[vdW-DF-cx] PbSiCSn (space group Pmm2): volume = 22.6 Å^3/atom
[AM05] InGa2AlO6 (space group R3): conduction-band effective mass = 0.24 m_0
[PBE] nickelous carbonate (space group #167), opposite spins on successive (0001) layers: volume = 9.2 Å^3/atom; vs experiment: NiCO3 (R-3c): volume 9.05 Å³/atom (diffraction)
[SevenNet-l3i5 (machine-learned potential)] rhombohedral bismuth iron oxide, (0001)-plane biaxial strain: +2.25%, cell clamped out of plane: total energy per atom referenced to zero strain = 11.86 meV per atom, mean in-plane stress (negative in compression) = 6.230 GPa
[PBEsol] Ni3Co3FeMn (space group #99), -1% axial strain in the [110] direction: calculated band-gap energy = 0.00 eV
[GW (G₀W₀@PBEsol)] OsGe (space group P213): calculated band-gap energy = 0.60 eV
[PBE] CdZnTe2 (space group R3m), -1% biaxial strain in the (0001) plane: volume = 32.4 Å^3/atom
[PBEsol] Ni3Pd (space group #65), (100)-plane biaxial strain: -3.6%, cell clamped out of plane: net magnetization = 0.55 μ_B/atom; vs experiment: unstrained Ni0.75Pd0.25 (alloy, Fm-3m): saturation moment per atom 0.59 μB
[TPSS] CuSb4 (space group #68) (remark: doubtful: it includes the strain energy of another functional's geometry): formation enthalpy = 0.14 eV atom⁻¹
[PBE+U] FeCoSr2F9 (space group #4): volume = 14.3 Å^3/atom
[r2SCAN] half-Heusler ZnNiSb: calculated band-gap energy = 0.00 eV
[r2SCAN] NiClBr, free-standing 2D crystal (remark: doubtful): ionisation energy = 6.44 eV
[PET-OMAD-S (machine-learned potential)] Ge2SeTe (space group #166), under 1.5 GPa: volume = 23.0 Å^3/atom
[PET-OMAD-S (machine-learned potential)] Ca2CuO2Cl2 (space group I4/mmm), -1.2% biaxial strain in the (001) plane: total energy per atom referenced to zero strain = 2.851 meV per atom, mean in-plane stress (negative in compression) = -2.452 GPa
[r2SCAN] MgLa2SiO6 (space group P4/mmm) (remark: doubtful): harmonic average of the effective mass of holes over crystal directions = 1.431 m_0
[PET-MAD-S 1.6 (machine-learned potential)] Cu4SrCTe (space group #160): volume = 16.5 Å^3/atom
[PBE] Co2CO (space group #187): volume = 8.4 Å^3/atom
[PBEsol] Al5As2Sb3 (space group #119): volume = 26.7 Å^3/atom
[HSE06@PBE] PbSrSbI (space group #25), lattice fixed to that of SrPbAsI: calculated band-gap energy = 0.73 eV
[PBE] Zr2Nb4C3N3 (space group P3m1), -1.2% biaxial strain in the (10-10) plane: unit cell dimension c = 16.17 Å, density = 7.807 g cm⁻³, mean NN distance = 2.209 Å, shortest Zr–neighbor distance in the first coordination shell = 2.225 Å, d_max from Zr to its first coordination shell = 2.345 Å, out-of-plane strain normal to (10-10) = 0.711 %
[PBE] NbHfCN (space group #123), under biaxial strain of +1% in the (001) plane: volume = 11.7 Å^3/atom
[PBE] Ga2SeS, free-standing 2D crystal: calculated band-gap energy = 2.03 eV
[PET-OMAD-S (machine-learned potential)] SnSi4C5 (space group P3m1), +1.12% shear strain between [1-100] and [11-20]: total energy per atom referenced to zero strain = 0.676 meV per atom, shear stress component = 1.689 GPa
[PBE] Hf4Zr3C3N4 (space group I4mm), -1% uniaxial strain along [100]: volume = 12.2 Å^3/atom